Calculated properties

According to r2SCAN, hexagonal LaIr (P63/mmc) has an average volume per atom of 25 Å3/atom.

According to PET-OMat-S (machine-learned potential), trigonal Y2In3Ga3N8 (P3m1) has an average volume per atom of 15 Å3/atom.

At the PET-OMat-S (machine-learned potential) level, InS (Pnnm) (-1% biaxial strain in the (100) plane) shows an average volume per atom of 27 Å3/atom. Experimentally, unstrained InS (Pnnm) has a volume of 23.29 Å³/atom (diffraction).

According to HSE06, tetragonal In2GaAsSb2 (P-4m2) has an average volume per atom of 31 Å3/atom.